Simulation summary

LDA+U run on rhombohedral FeBiO3 (space group R3c), (0001) in-plane biaxial strain of -3%, no out-of-plane cell relaxation finished: magnetic moment per atom = 0.00 μ_B/atom; vs experiment: FeBiO3 (perovskite): saturation moment per atom 0.01 μB (in a saturating field, 5 K, weak ferromagnetism of canted antiferromagnet, epitaxial film, SQUID magnetometry)
DFT-LDA run on C49 TiSi2 (space group Cmcm) finished: N(E) within ~0.2 eV of E_F = 0.267 states/eV per atom
HSE06 hybrid DFT run on YPdZn4 (space group R3m) finished: N(E) within ~0.2 eV of E_F = 0.467 states/eV per atom
r²SCAN+D3(BJ) run on AgI (space group P-3m1) finished: calculated lowest direct band-gap energy E_dir = 1.946 eV; vs experiment: AgI (P63mc): band gap 2.8 eV